At the PBE level, Fe3N [P6322] shows a density of states N(E) averaged over approximately E$_{F}$ ± 0.2 eV of 0.771 states/eV per atom, a spin polarization around the Fermi energy of -47.72 % and a maximum site-projected spin moment of 2.101 Bohr magnetons. Experiment gives Fe3N (P6322) an ordered moment of 2 μB (powder, for Fe, SQUID magnetometry).
According to MACE-MPA-0 (machine-learned potential), YInN$_{2}$ [P3m1] (remark: without LO-TO splitting) has a highest-frequency Γ mode without LO–TO splitting of 506 cm^-1.
At the LDA level, 2H-WSe$_{2}$ [P6$_{3}$/mmc] (remark: without LO-TO splitting) shows a highest-frequency Γ mode without LO–TO splitting of 310 cm^-1. As measured, it has a highest zone-centre phonon of 310 cm⁻¹ (resonant Raman scattering).
According to PBE, TaCo [P-6m2] has a total magnetic moment per atom of 0.47 μB per atom.
At the WC level, MnFePtNi [Pmmm] (remark: not the ground state) shows a total magnetic moment per atom of 1.34 μB per atom.
According to GW (G0W0 from PBE), W$_{2}$Se$_{3}$Te [P3m1] has a calculated energy gap of 1.21 eV.
According to revPBE, HfTiN$_{2}$ [P4/mmm] has a formation energy per atom of -1.78 eV atom⁻¹.
According to LAK, MgSn$_{2}$O$_{5}$ [Cmcm] has a formation energy per atom of -2.24 eV atom⁻¹.
According to r²SCAN+rVV10, In$_{2}$Al$_{4}$N$_{3}$Sb$_{3}$ [P3m1] has a density of states N(E) averaged over approximately E$_{F}$ ± 0.4 eV of 0.255 states/eV per atom.
According to WC, TiPtNi2Si4 [Pm] (remark: doubtful: the average over energy may be far from the value at the Fermi level itself, and can even change the other way) has a density of states N(E) averaged over approximately E$_{F}$ ± 0.2 eV of 0.578 states/eV per atom.
At the PBEsol level, rock-salt VC [Fm-3m] shows a compression modulus of 330 GPa.
According to SevenNet-0 (machine-learned potential), NbCr$_{2}$RuCN [Pm] (+2% biaxial strain in the (001) plane) (remark: doubtful: it relaxed to a cell whose proportions differ from the given one's by over 8%) has an E$_{strain}$ of 4.787 meV atom⁻¹ and an average in-plane stress (σ$_{xx}$ + σ$_{yy}$)/2 (tensile > 0) of 2.567 GPa.
At the PET-OMat-S (machine-learned potential) level, Ti2C [Fd-3m] shows a mean atomic volume of 13.4 A^3/atom.
At the optB88-vdW level, wurtzite MgTe (-0.75% biaxial strain in the (0001) plane) (remark: without LO-TO splitting) shows a highest-frequency Γ mode without LO–TO splitting of 268 cm^-1.
At the PBEsol level, In$_{3}$GaS$_{6}$ [R3] (-3% biaxial strain in the (0001) plane) shows a mean atomic volume of 20.2 A^3/atom.
At the r²SCAN level, NaBa$_{3}$Ru$_{2}$O$_{9}$ [P6$_{3}$/mmc] (remark: not the ground state) shows a total magnetic moment per atom of 0.33 μB per atom.